First-principles data

PBE run on GeSc2Te4 (100) [I-4m2, no. 119], 5.9 Å film finished: nearest-neighbor distance averaged over all atoms = 2.783 Å, separation of the film's two opposite outermost atomic planes = 3.758 Å, min. internuclear distance = 2.752 Å
PBE+D3(BJ) run on wurtzite ZnTe (10-10) [P63mc, no. 186], 11.1 Å film finished: calculated band gap = 1.72 eV [measured: ZnTe (P63mc): band gap = 2.3 eV (nanostructure, micro-photoluminescence of single nanowires at room temperature)]
optB88-vdW run on 2H-NbS2 [P63/mmc, no. 194], 2D form, 1 layer finished: D(E) averaged from about 0.2 eV below to about 0.2 eV above EF = 0.919 states/eV per atom
SevenNet-0 (machine-learned potential) run on MgZnO2 [R-3m, no. 166], neutral zinc vacancy, 32-atom cell, from the pure elements finished: E_form = 4.37 eV
PBEsol+D3(BJ) run on MgIn3 (111) [Pm-3m, no. 221], 10.7 Å film (remark: doubtful: it includes the strain energy of another functional's geometry) finished: surface energy = 0.72 J m-2
WC run on In2Ga3As3Sb2 [Cm], neutral Sb-on-In antisite (next to 1 As and 3 Sb), 30-atom cell (remark: doubtful) finished: M_tot per cell = 0.363 Bohr magnetons, max. atomic spin moment ms = 0.113 Bohr magnetons
PET-OMat-S (machine-learned potential) run on Pd2GeSi [Pmn21], (100) surface, 3.4 Å film finished: surface energy = 0.98 J m-2
PBE run on monoclinic AlNbO4 [C2/m] finished: mean bond length at the Nb site for 6-fold coordination = 2.031 Å
SevenNet-l3i5+D3(BJ) (machine-learned potential) run on ScCu2InO4 [P-3m1] finished: formation energy per atom = -1.76 eV/atom
WC run on InAlO3 (11-20) [R3m, no. 160], 6.5 Å film finished: electron affinity = 4.90 eV
PBE run on WPb2 (0001) [P6222, no. 180], 10.2 Å film finished: work function φ = 4.16 eV
PBEsol run on LaYO3 [P3m1, no. 156], neutral lanthanum vacancy, 30-atom cell finished: M_tot per cell = 2.999 Bohr magnetons, max. atomic spin moment ms = 0.239 Bohr magnetons
PBE run on In3Al2N2As3 [Cm, no. 8] finished: volume per atom = 20.4 A^3/atom
PBE run on ScCu2AlO4 [P2/m, no. 10], neutral copper on the scandium site, 32-atom cell, from the pure elements (remark: doubtful) finished: E_form = 7.22 eV
PBEsol run on Sn [Cmcm] finished: a = 4.617 Å, lattice parameter b = 7.980 Å, c = 7.576 Å, density = 5.650 g cm⁻³, nearest-neighbor distance averaged over all atoms = 2.827 Å, mean bond length at the Sn site for 4-fold coordination = 2.830 Å [measured: Sn (phase not stated): density = 7.3 g/cm³ (293 K, higher of two allotrope values)]
HSE06@PBE run on SnGeS2 [Pmc21], sheet, 1 layer (remark: doubtful) finished: IP = 5.00 eV
PBE run on MgCdIn4O8 [F-43m, no. 216] finished: volume per atom = 13.9 A^3/atom
PBE run on Pb4S3Se [R-3m, no. 166], neutral selenium on the sulfur site (site 1 of 2), 32-atom cell, from the pure elements finished: E_form = 0.03 eV
LDA run on Sn2S3Se [P3m1, no. 156], antimony on the selenium site, 1 in 4 finished: energy of substitution = 1.41 eV
LDA run on NiSi (010) [Pmmn, no. 59], 16.4 Å film (remark: doubtful: it includes the strain energy of another functional's geometry) finished: surface energy = 2.00 J m-2
WC run on SrPtSi [P213], (001) surface, 6.5 Å film (remark: doubtful: it includes the strain energy of another functional's geometry) finished: surface energy = 1.35 J m-2
r2SCAN+rVV10 run on Ge2Sc2Se5 [P-3m1, no. 164], 2D form, 2 layers finished: nearest-neighbor distance averaged over all atoms = 2.709 Å, vertical height h between the lowest and highest atoms = 28.67 Å, average layer spacing d_avg = 15.93 Å
SevenNet-0 (machine-learned potential) run on Sc2O3 [P-3m1] finished: formation energy per atom = -3.47 eV/atom [measured: Sc2O3 (Ia-3): formation enthalpy = -3.949 eV/atom]
PBEsol run on TiSi, (010) surface slab, about 12 Å thick, with Ta for the outermost Ti finished: calculated band gap = 0.00 eV
PBE run on face-centered cubic Pt, substitutional palladium dopant, 1 in 27 finished: D(E) averaged from about 0.4 eV below to about 0.4 eV above EF = 1.549 states/eV per atom
PBEsol run on Mg2In [P-62m, no. 189], gold on the magnesium site (12-fold site), 8.33% Au finished: a = 8.232 Å, c = 3.348 Å, ⟨dNN⟩ (dopant site, 12-fold coordination) = 3.096 Å, atomic volume change ΔΩ/Ω0 = -2.590 %
r²SCAN run on ZrVP [Pnma] finished: a = 6.608 Å, lattice parameter b = 3.514 Å, c = 7.897 Å [measured: a = 6.602, b = 3.538, c = 7.908 Å (diffraction, on the paper's own axes)]
LDA run on Ge2S3Se [R-3m, no. 166] finished: formation energy per atom = -0.29 eV/atom
PET-OMat-S (machine-learned potential) run on In4Sb2AsP [P-42m] finished: polycrystalline longitudinal sound velocity = 3.710 km/s, aggregate shear-wave velocity VS = 2.050 km/s, Debye temperature from elastic constants = 213.9 K
PBE run on Ta6CN5 (010) [Amm2, no. 38], 9.1 Å film finished: surface energy = 3.18 J m-2
PET-OMat-S+D3(BJ) (machine-learned potential) run on TaIrTe4 [Pmn21] finished: volume per atom = 25.2 A^3/atom
PBEsol run on Al3InAsSb3 [R3m], (11-20) surface, 8.7 Å film finished: electron affinity = 4.19 eV